KSnS2 (R-3m, no. 166) by r2SCAN meta-GGA -> calculated band gap 0.00 eV
PtCu (Pm-3m, no. 221) by DFT-LDA -> calculated band gap 0.00 eV
ZrSeTe (P1, no. 1) by HSE06+D3(BJ) (remark: doubtful) -> calculated band gap 0.21 eV
ZnCN2 (P63/mmc, no. 194) by DFT (PBEsol) -> calculated band gap 1.66 eV [measured: ZnCN2 (I-42d): band gap = 4.32 eV (indirect gap)]
Ru3NiAl4 (Cmmm, no. 65), ε_[001] = +1.6%, uniaxial by r2SCAN meta-GGA -> calculated band gap 0.00 eV
BaCaHf2O6 (Pmm2, no. 25) by DFT-LDA -> calculated band gap 3.46 eV
Ge3SiC4 (P-6m2, no. 187), ε_[11-20] = -2%, uniaxial by GW (G0W0@r2SCAN) -> calculated band gap 2.23 eV
Ga3AlN3As (Pm, no. 6), constrained to the Ga3AlN3P lattice by MGGAC -> calculated band gap 0.00 eV